Crystal & Symmetry & System & Theory & Remark & Result & measured \\
\hline
α-cristobalite GeO$_2$ & #92 & - & evGW0@r2SCAN & - & theoretical smallest direct gap 6.659 eV & GeO2 (rutile, P42/mnm): band gap = 4.68 eV \\
Al$_6$Cu$_2$CoIr & #164 & P-3m1 order with 33% unlike pairs & HSEsol & doubtful: it includes the strain energy of another functional's geometry & energy relative to the P3m1 order 0.468 meV/atom & - \\
SrBa$_2$Br$_6$ & #189 & - & DFT-PBEsol & without LO-TO splitting & highest zone-center phonon frequency 144 cm-1 & - \\
UNaK$_2$F$_6$ & #225 & - & SOGGA & - & largest spin moment on one atom 2.658 μB & - \\
Ru4Rh3Co & Pm & - & DFT-PBEsol & - & density of states within about 0.2 eV of the Fermi level 1.112 states/eV per atom; spin polarisation near the Fermi level 5.82 %; largest spin moment on one atom 1.387 μB & - \\
ZnHg$_2$Cd$_3$S$_6$ & #156 & - & DFT-PBEsol & - & elastic Debye temperature 205.4 K & - \\
In$_3$Au$_{12}$Sb & #42 & - & DFT-PBEsol & - & volume 18.2 Å³/atom & - \\
HfWS$_2$Te$_2$ & #164 & at 3 GPa & r2SCAN+D3(BJ) & - & change in volume -5.455 % & - \\
Al$_3$Ru$_5$ & #65 & - & DFT-PBEsol & - & net magnetic moment 0.00 μB/atom & - \\
PtFe$_2$W & #119 & - & DFT (LDA) & - & theoretical band gap 0.00 eV & - \\
CuAlBaS$_3$ & #63 & - & DFT (r2SCAN) & - & median energy of the optical transitions 6.123 eV & - \\
Si2C3 & Imma & - & r2SCAN+D3(BJ) & - & density of states within about 0.2 eV of the Fermi level 0.208 states/eV per atom & - \\
BAl$_2$N$_2$As & #156 & - & DFT (r2SCAN) & - & density 3.979 g/cm³; mean distance to the nearest neighbour 1.827 Å; lattice constant a 3.201 Å; lattice constant c 15.78 Å; mean distance from the B site to its first shell of neighbours 1.598 Å & - \\
Lu6P2SbAs3 & Cm & - & DFT-PBEsol & - & density of states within about 0.4 eV of the Fermi level 0.162 states/eV per atom & - \\
ordered Hf$_{0.5}$Zr$_{0.5}$Si$_2$C$_3$ & #8 & +1% biaxial strain in the (001) plane & GW (G₀W₀@r2SCAN) & - & theoretical band gap 1.00 eV & - \\
ordered HgS$_{0.2}$Se$_{0.2}$Te$_{0.6}$ & #160 & - & Stillinger-Weber (force field) & - & shear modulus (Hill average) 16.13 GPa; Young's modulus (Hill average) 43.50 GPa; elastic constant C11 71.18 GPa; elastic constant C12 37.53 GPa; elastic constant C13 34.61 GPa; elastic constant C33 74.74 GPa & - \\
Pb3O4 & P21/c & - & HSE12s & - & theoretical smallest direct gap 2.964 eV & - \\
C$_{12}$H$_{20}$CoN$_2$O$_{12}$ & #12 & - & rVV10 & - & lowest optical phonon at the zone centre (negative if imaginary) -336.0 cm⁻¹ & - \\
C$_4$N$_5$S$_3$ & #2 & +2% uniaxial strain along [010] & OFR2 & - & density of states within about 0.4 eV of the Fermi level 0.186 states/eV per atom & - \\
ordered Mo$_{0.5}$W$_{0.5}$S$_2$ & #187 & - & DFT (LDA) & - & volume 17.0 Å³/atom & - \\
Nb3MoAs6 & Cm & at 12 GPa & hybrid DFT (HSE06) & - & theoretical band gap 0.00 eV & - \\
InCo4NiSe8 & F-43m & - & vdW-DF2 & - & density of states within about 0.4 eV of the Fermi level 0.739 states/eV per atom & - \\
ordered LaZnAl$_{0.75}$In$_{0.25}$ & #6 & - & DFT (r2SCAN) & - & formation energy -0.50 eV/atom & - \\
monoclinic As$_2$Te$_3$ & - & +3% uniaxial strain along [001] & rev-vdW-DF2 & - & volume 29.2 Å³/atom & unstrained As2Te3 (C2/m): volume = 28.47 Å³/atom (diffraction) \\